Simulation summary

LaYO2I2 in Imma was studied in LDA, where its calculated electronic band gap equals 3.4 eV.
ordered In0.4Ga0.6P(010) surface in Cm (film thickness 6.0 Å) was studied in r²SCAN, where its calculated electronic band gap equals 0.8 eV. Experiment gives In0.4Ga0.6P (alloy, F-43m) an optical gap of 1.85 eV (approximate, 3.5-4 nm film made by ion implantation on GaP(111), optical absorption).
A freestanding sheet of NbWTe3Se was studied in GGA-PBEsol, where its calculated electronic band gap equals 0.0 eV.
InAlO3 in Cm was studied in HSE06@PBE, where its calculated electronic band gap equals 3.6 eV.
Within LDA (VWN), a sheet of PtS2 in P-3m1 (1 layer) is found to have a calculated electronic band gap of 1.7 eV. When PtS2 (1T layered, P-3m1) is measured, the band gap is 1.03 eV (few layers, film, 3.8 nm, 77 K, STS).
ordered Hf0.25Ti0.25Zr0.5O2 in P-1 was studied in B3LYP, where its calculated electronic band gap equals 4.4 eV.
Within GGA-PBE, rock-salt CsCl in Fm-3m is found to have a calculated electronic band gap of 4.9 eV. When CsCl (CsCl type, Pm-3m) is measured, the band gap is 8.3 eV (mostly low-temperature values).
ScNbO4 in Pmn2_1 was studied in GGA-PBEsol, where its calculated electronic band gap equals 2.6 eV. In the lab, ScNbO4 (monoclinic wolframite-type, P2/c) shows a band gap of 4.8 eV (powder, UV-vis diffuse reflectance).
α-Ga(010) surface (film thickness 7.7 Å) was studied in GGA-PBE, where its calculated electronic band gap equals 0.0 eV. Measurements on bulk Ga (Cmce) find a band gap of 0 eV (a metal, no gap).
Within GGA-PBE, CoSbS in P2_13 is found to have a calculated electronic band gap of 0.5 eV. In the lab, CoSbS (Pbca) shows a band gap of 0.69 eV (undoped, from high-temperature resistivity, Arrhenius fit of resistivity).
Within LDA, a freestanding sheet of SnPS3 in R-3 (2 layers thick) is found to have a calculated electronic band gap of 1.5 eV.
The (001) face of galena (PbS) in Fm-3m (film thickness 18.0 Å) was studied in HSE, where its calculated electronic band gap equals 1.7 eV. Experiment gives bulk PbS (cubic, Fm-3m) a band gap of 0.41 eV (298 K).
Within revPBE, PtIrSi2 in Pmn21 is found to have a calculated electronic band gap of 0.0 eV.
Within GGA-PBE, ScBN2(100) surface in C2/m (film thickness 10.1 Å) is found to have a calculated electronic band gap of 0.0 eV.
A freestanding sheet of rhombohedral MoS2 (1 monolayer) was studied in LDA, where its calculated electronic band gap equals 1.7 eV.
ordered Cd0.5Hg0.5S in R3m was studied in GGA-PBEsol (remark: doubtful: the gap is so narrow that the bands may be crossed or inverted), where its calculated electronic band gap equals 0.1 eV.
The (10-10) surface of Ge3Si in P63mc (13.6 Å film, hydrogen-capped) was studied in HSE06@PBE, where its calculated electronic band gap equals 1.3 eV.
Within LDA, a freestanding sheet of ordered W0.5Mo0.5S0.5Te1.5 in Cm (3 layers thick) is found to have a calculated electronic band gap of 0.4 eV.
Within r²SCAN, LiZnP in F-43m is found to have a calculated electronic band gap of 1.6 eV. Experiment gives it a band gap of 2.04 eV (optical measurement at room temperature).
Within HSE06@PBE, Sn3Se2Te(11-20) surface in P-3m1 (film thickness 8.7 Å) is found to have a calculated electronic band gap of 1.1 eV.
Within GGA-PBEsol, ordered Sn0.5Ge0.5Se0.5Te0.5(11-20) surface in R3m (film thickness 8.4 Å) is found to have a calculated electronic band gap of 0.6 eV.
SiO2 in P6222 was studied in GGA-PBE, where its calculated electronic band gap equals 5.5 eV. As measured, SiO2 (amorphous, fused silica) has a band gap of 9.0 eV (298 K).
CoNiB2(010) surface in Amm2 (film thickness 8.6 Å) was studied in r²SCAN, where its calculated electronic band gap equals 0.0 eV.
Within GGA-PBE, a freestanding sheet of AlTaTe4 is found to have a calculated electronic band gap of 0.0 eV.